β-Si3N4 in P63/m / MACE-MPA-0+D3(BJ) (machine-learned potential) / atomic volume 10.4 A^3/atom [measured: volume 10.40 Å³/atom (295 K, diffraction)]
Ta5MoC6 in C2/m, +3.6% shear strain between [010] and [001] / LAK / mean density of states in a window of roughly ±0.4 eV centred on E_F 0.320 states/eV per atom
CdPbTe2O6 in Pm, monoclinic / MACE-MPA-0 (machine-learned potential) / atomic volume 16.9 A^3/atom
ordered W0.5Mo0.5S2 in Pmma, orthorhombic / rev-vdW-DF2 / ΔH_f -1.00 eV per atom
Sc4In2AlN7 in R3m, +1.5% uniaxial strain along [0001] / GGA-PBE / calculated energy band gap 0.90 eV
Ga2Al2NP3 in Fmm2 / PET-MAD-S 1.6 (machine-learned potential) / ΔE vs. C2 order -0.183 meV per atom
aluminum / LAK / atomic volume 15.8 A^3/atom [measured: volume 16.60 Å³/atom (diffraction)]
CuC2N2S2 in P-1, triclinic, under biaxial strain of +2% in the (010) plane / vdW-DF-cx / atomic volume 17.2 A^3/atom [measured: unstrained CuC2N2S2 (P-1): volume 17.25 Å³/atom (300 K, diffraction)]
PdAuSn8 in C222, +1.6% biaxial strain in the (010) plane / PET-MAD-S 1.6 (machine-learned potential) / strain energy per atom 2.674 meV per atom / average in-plane normal stress (+ tensile, − compressive) 1.061 GPa
palladium ditelluride in P-3m1, trigonal, under biaxial strain of +1.6% in the (0001) plane / GGA-PBEsol / a 4.105 Å / cell length c 4.973 Å / D_calc 8.276 g/cc / avg. NN distance r_NN 2.712 Å / shortest bond length from Te to its first coordination sphere 2.712 Å / maximum distance from Te to its first-shell neighbors 2.712 Å [measured: unstrained PdTe2 (CdI2 type (C6), P-3m1): a = 4.03, c = 5.12 Å; unstrained PdTe2 (CdI2 type, P-3m1): density 8.29 g/cm³ (polycrystal)]
ordered W0.5Mo0.5 in Cmme, orthorhombic, under biaxial strain of +0.75% in the (001) plane / EAM (force field) / atomic volume 15.9 A^3/atom
Nb5TaN6 in Imm2, orthorhombic, -3% uniaxial deformation along [001] / r2SCAN meta-GGA / mean density of states in a window of roughly ±0.4 eV centred on E_F 0.095 states/eV per atom / strain energy per atom 17.27 meV per atom / applied uniaxial stress (σ > 0 for tension) -16.89 GPa
InGa3Al4N8 in Pm / GGA-PBE / calculated energy band gap 2.36 eV
LiSnTeSe in R3m / GGA-PBE / calculated energy band gap 0.00 eV
ordered Cd0.25Zn0.75S in P3m1, trigonal, in the unit cell of MgZn3S4 / GLLB-SC / calculated energy band gap 3.10 eV [measured: Cd0.25Zn0.75S (alloy, P63mc): band gap 3.2 eV (film, optical absorption)]
TaHf2C2N in P-3m1, trigonal / GGA-PBE / mean density of states in a window of roughly ±0.2 eV centred on E_F 0.248 states/eV per atom
In5Ag7 in Imm2, orthorhombic / PET-OMat-S (machine-learned potential) / arithmetic mean of the Voigt and Reuss shear moduli 9.09 GPa / Young's modulus E in the Hill approximation 26.03 GPa / Poisson's ratio (Hill) 0.432 / polycrystalline longitudinal elastic wave velocity v_l 2.907 km s⁻¹ / isotropic aggregate V_S 1.005 km s⁻¹ / Θ_D (elastic) 124.4 K
CaGa2 in P63/mmc / GGA-PBEsol / mean density of states in a window of roughly ±0.4 eV centred on E_F 0.151 states/eV per atom / frequency of the highest optical mode at Γ in the computed cell 238.5 1/cm
CuSn2CdO4 in Pmm2, orthorhombic, P = 6 GPa / r2SCAN+D3(BJ) / a 5.358 Å / b 5.392 Å / cell length c 3.937 Å / D_calc 6.968 g/cc / avg. NN distance r_NN 2.026 Å / mean bond length between the Cu site and its 4 nearest neighbours 1.925 Å
Al2TiLa3O9 in Cmmm, orthorhombic, under biaxial strain of +1.6% in the (001) plane / DFT-LDA / mean density of states in a window of roughly ±0.4 eV centred on E_F 0.296 states/eV per atom / spin polarization near the Fermi level 17.16 % / maximum spin magnetic moment on a single atom 0.344 μB
Ga2YSc2N5 in R3m, rhombohedral / LAK / reciprocal of the direction-averaged inverse hole effective mass 0.728 m_e
rock-salt tin arsenide / DFT-LDA / mean density of states in a window of roughly ±0.2 eV centred on E_F 0.319 states/eV per atom / average electron speed at the Fermi level 14.85 10⁵ m/s / direction-averaged Drude plasma frequency 8.925 eV / mean ρ_0 × λ over crystal directions 9.234 10⁻¹⁶ Ω m²
WSSe in P-6m2, -3% biaxial strain in the (0001) plane, other dimensions held / PBE+D3(BJ) (remark: doubtful) / reciprocal of the direction-averaged inverse hole effective mass 0.635 m_e
AlGa2As3 in P3m1, trigonal, under biaxial strain of +2.4% in the (0001) plane / GGA-PBE / atomic volume 24.6 A^3/atom
MoTi4CN4 in Imm2, orthorhombic, +2.25% uniaxial deformation along [010] / SevenNet-0 (machine-learned potential) / strain energy per atom 6.822 meV per atom / applied uniaxial stress (σ > 0 for tension) 9.638 GPa
wurtzite silicon carbide, P = 10 GPa / GGA-PBE / lowest Γ-point phonon frequency excluding acoustic modes (imaginary reported as negative) 255.6 1/cm / average high-frequency dielectric constant 6.967 [measured: SiC (2H, P63mc) at ambient pressure: electronic permittivity 6.51 (in the basal plane)]
Nb3Au2S6Te in P-62m, hexagonal / r2SCAN+rVV10 / ΔH_f -0.94 eV per atom
MoTiSe2Te2 in P-6m2, hexagonal / PBE+rVV10L / atomic volume 23.6 A^3/atom
NiTi2HfSi4 in Pm, monoclinic / GGA-PBEsol / ΔH_f -0.63 eV per atom
lithium niobite in P63/mmc, hexagonal, -2.4% uniaxial deformation along [0001] / GGA-PBEsol / reciprocal of the direction-averaged inverse hole effective mass 0.585 m_e / strain energy per atom 4.522 meV per atom / applied uniaxial stress (σ > 0 for tension) -6.221 GPa
CrTiSe2 in P-3m1, trigonal, in the unit cell of TiMoSe2 / GGA-PBE / avg. NN distance r_NN 2.584 Å / mean bond length between the Cr site and its 6 nearest neighbours 2.571 Å
Rh5Sc in P6/mmm, hexagonal / r2SCAN meta-GGA / calculated energy band gap 0.00 eV